First-principles data

Q: What does HISS give for the (010) surface of Ba2N2At in C2/c (6.6 Å film)?
A: The theoretical bandgap energy is 0.0 eV.

Q: What does DFT-r2SCAN give for Pt₄Ni₅ in I4/mmm?
A: The unit-cell parameter a is 7.846 angstrom, the lattice constant c is 3.759 angstrom, the D_calc is 15.41 g/cm^3, the average nearest-neighbor distance is 2.520 angstrom and the shortest interatomic distance is 2.508 angstrom.

Task: estimate the DFT-HSE06 result for a neutral Au vacancy (site 4 of 5) in Au12AgZn3 in P4/mmm (32-atom cell).
Answer: N(E) within ~0.4 eV of EF 0.236 states/eV per atom

Task: estimate the DFT-PBEsol result for the (100) surface of Ba2YO3F in P4/nmm (8.7 Å film).
Answer: electron affinity χ 1.0 eV

Task: estimate the PET-MAD-S 1.6+D3(BJ) (machine-learned potential) result for a free-standing 2D crystal of PoHgSe₂ in C2/m (4 layers).
Answer: cleaving energy 0.5 J/m2

Q: What does DFT-PBEsol give for Sn_{Ga} in WRu₂Ga in P4/mmm (1 in 8)?
A: The N(E) within ~0.4 eV of EF is 0.634 states/eV per atom.

Q: What does HISS give for the (100) surface of MnFeSn4 in I422 (12.9 Å film)?
A: The total magnetic moment per atom is 1.0 μB/atom.

Q: What does DFT-HSE06 give for a (100) slab of Zn₂TaN₃ in Cmc2₁ (4.9 Å film)?
A: The theoretical bandgap energy is 3.2 eV.
In experiments on Zn2TaN3 (alloy, P63mc), the band gap is 2.4 eV (film, UV-Vis absorption).

Q: What does DFT-HSE06 give for Co_{Rh} in NbRhAs₂ in Pnma (1 in 8)?
A: The energy of substitution is 1.4 eV.

Q: What does r²SCAN+SOC give for neutral Arᵢ in LaPt₂Zn₄ in P4₂/mnm (28-atom cell)?
A: The N(E) within ~0.4 eV of EF is 0.332 states/eV per atom.

Task: estimate the DFT-r2SCAN result for neutral V_{H} in LiH₂SeI in Pmma (40-atom cell, from the pure elements).
Answer: energy of formation 1.0 eV

Task: estimate the DFT-PBEsol result for a (100) slab of ScNiC₂ in P4/nmm (5.0 Å film).
Answer: surface energy γ 2.3 J/m2

Task: estimate the r²SCAN+rVV10 result for a free-standing 2D crystal of Bi₄Sb₂Se₄Te₅ in Cm (2 layers).
Answer: theoretical bandgap energy 0.7 eV

Task: estimate the DFT-r2SCAN result for Y₄CTe₂ in C2/m.
Answer: unit-cell parameter a 12.21 angstrom, unit cell dimension b 3.914 angstrom, lattice constant c 8.224 angstrom, D_calc 5.884 g/cm^3, average nearest-neighbor distance 2.661 angstrom and angle between the a and c axes of the conventional cell 116.6 deg

Q: What does DFT-r2SCAN give for the (010) surface of AuAsTe in Pnma (9.0 Å film) (remark: doubtful: it includes the strain energy of another functional's geometry)?
A: The surface energy γ is 0.2 J/m2.

Q: What does r²SCAN+D3(BJ) give for a neutral H interstitial in BaP2O4H4 in Ccce (44-atom cell)?
A: The net spin magnetization integrated over the cell is 1 μB and the largest local magnetic moment (spin contribution) is 0.102 μB.

Q: What does DFT-HSE06 give for a slab model of the (100) surface of Ti₂Pd₂Ag (about 15 Å thick (on the ordered crystal's own axes), with Au for the outermost Pd)?
A: The theoretical bandgap energy is 0.0 eV.

Task: estimate the HSE12 result for germanium carbide (GeC) in P6₃/mmc.
Answer: theoretical largest gap near EF 1.261 eV and theoretical HOMO-LUMO energy gap ΔEHL 1.261 eV

Q: What does DFT-PBEsol give for Lu_{Mn} (next to 8 Mn) in Heusler-type trimanganese silicide (1 in 24) (remark: doubtful)?
A: The unit-cell parameter a is 5.628 angstrom, the mean dopant–neighbour distance over the 8 closest atoms is 2.542 angstrom and the relative change in mean atomic volume is 3.459 %.

Task: estimate the r²SCAN+D3(BJ) result for a sheet of 1T-TaS2 in P-3m1 (3 layers).
Answer: cleaving energy 0.5 J/m2

Q: What does DFT-HSE06 give for a (001) slab of BaCuAs in P2₁3 (6.6 Å film)?
A: The electron affinity χ is 1.8 eV.

Task: estimate the DFT-PBEsol result for a (101̄1) slab of AlB2-type titanium diboride (6.1 Å film).
Answer: surface energy γ 3.5 J/m2

Task: estimate the DFT-HSE06 result for Sb substituting for Al in Al2O3 in Pbcn (1 in 16).
Answer: energy of substitution 7.9 eV

Q: What does DFT-HSE06 give for a (001) slab of PdNi₂B in Cmcm (13.3 Å film)?
A: The N(E) within ~0.2 eV of EF is 0.362 states/eV per atom.